Computed values

At the PBE+U+D3(BJ) level, a (0001)-oriented Cu3InO2 surface (R-3m) (slab thickness = 9.8 Å) shows a VBM depth below vacuum of 4.56 eV.

According to PET-OMat-S (machine-learned potential), a (010)-oriented Pd2CoTi3Ge3 surface (Amm2) (slab thickness = 11.5 Å) has a surface energy per unit area of 1.79 J m⁻².

At the r2SCAN meta-GGA level, a (110)-oriented AlNiAg surface (I4mm) (slab thickness = 8.5 Å) shows a workfunction of 4.74 eV.

According to BLYP, a (11-20)-oriented ScNaSTe surface (R3m) (slab thickness = 6.0 Å) has a surface energy per unit area of 0.44 J m⁻².

According to AM05, In4Au (C2/m) has an average DOS within approximately ±0.2 eV of the Fermi level of 0.387 states/eV per atom.

According to HSE06@PBE, a (100)-oriented ordered PbS0.5Se0.5 surface (P4/nmm) (slab thickness = 4.2 Å) has a computed energy band gap of 2.24 eV. Measurements on bulk PbS0.5Se0.5 (alloy, Fm-3m) find a band gap of 0.33 eV (300 K).

At the PET-OMat-S+D3(BJ) (machine-learned potential) level, a (001)-oriented KSbSe2 surface (P2/c) (slab thickness = 18.8 Å) shows a surface energy per unit area of 0.29 J m⁻².

According to PET-MAD-S 1.6 (machine-learned potential), a (001)-oriented WZnO4 surface (P2/c) (slab thickness = 7.5 Å) has a surface energy per unit area of 1.19 J m⁻².

At the DFT (PBEsol) level, W2NbTaSi8 (P-1) shows a ΔE_f of -0.50 eV/atom.

According to r2SCAN meta-GGA, C substituting for N (1-fold site) in GaAlNAs (P3m1) (25% C) has an a of 3.553 Å, a c of 12.10 Å, a ⟨d_NN⟩ at the dopant site of 1.921 Å and a volume change per atom of -0.591 %.

At the r2SCAN meta-GGA level, Pb at the In position (Pb(In)) (site 1 of 2) in In2ScYN4 (Cm) (25% Pb-doped) shows a computed max. energy gap near E_F of 0.361 eV and a computed E_LUMO − E_HOMO of 0.000 eV.

At the DFT (PBEsol) level, the (11-20) surface of YInTeSe (R3m) (8.4 Å film) shows an electron affinity of 3.33 eV.